First-principles data

[vdW-DF2] Nb2C (space group P-3m1), +1% (11-20) biaxial strain: volume = 15.1 Å³/atom
[MACE-MPA-0 (machine-learned potential)] 27H-SiC (space group P3m1), +1% biaxial strain in the (0001) plane: volume = 10.8 Å³/atom [experiment: unstrained SiC (R3m): volume = 10.36 Å³/atom (diffraction)]
[r2SCAN meta-GGA] SnHg4S2Te3 (space group I4mm): volume = 26.7 Å³/atom
[r2SCAN+rVV10] C10H8N2S2 (space group P21/c): volume = 10.4 Å³/atom [experiment: volume = 10.94 Å³/atom (153 K, diffraction)]
[DFT (PBEsol)] AgCu2GaTe4 (space group I-42m): volume = 26.8 Å³/atom
[r2SCAN meta-GGA] MnNi2 (space group C2/m), uniaxial strain ∥ [010]: +2.25%: volume = 11.5 Å³/atom
[r2SCAN meta-GGA] Y3ScO6 (space group R-3), uniaxial strain ∥ [0001]: +3%: volume = 14.3 Å³/atom
[DFT (PBEsol)] ordered Cs1.5Rb0.25K0.25AuP (space group Cm): volume = 32.3 Å³/atom
[MACE-MPA-0 (machine-learned potential)] TaGe2 (space group Pnma): volume = 16.9 Å³/atom [experiment: TaGe2 (P6222): volume = 15.79 Å³/atom (diffraction)]
[DFT (PBEsol)] CuSc4MnSe8 (space group R3m): volume = 22.8 Å³/atom
[r2SCAN meta-GGA] Nb6AlAu (space group Pm-3): volume = 17.6 Å³/atom
[PET-OMat-S (machine-learned potential)] Sr2YScCu4Zn4 (space group C2/m): volume = 20.9 Å³/atom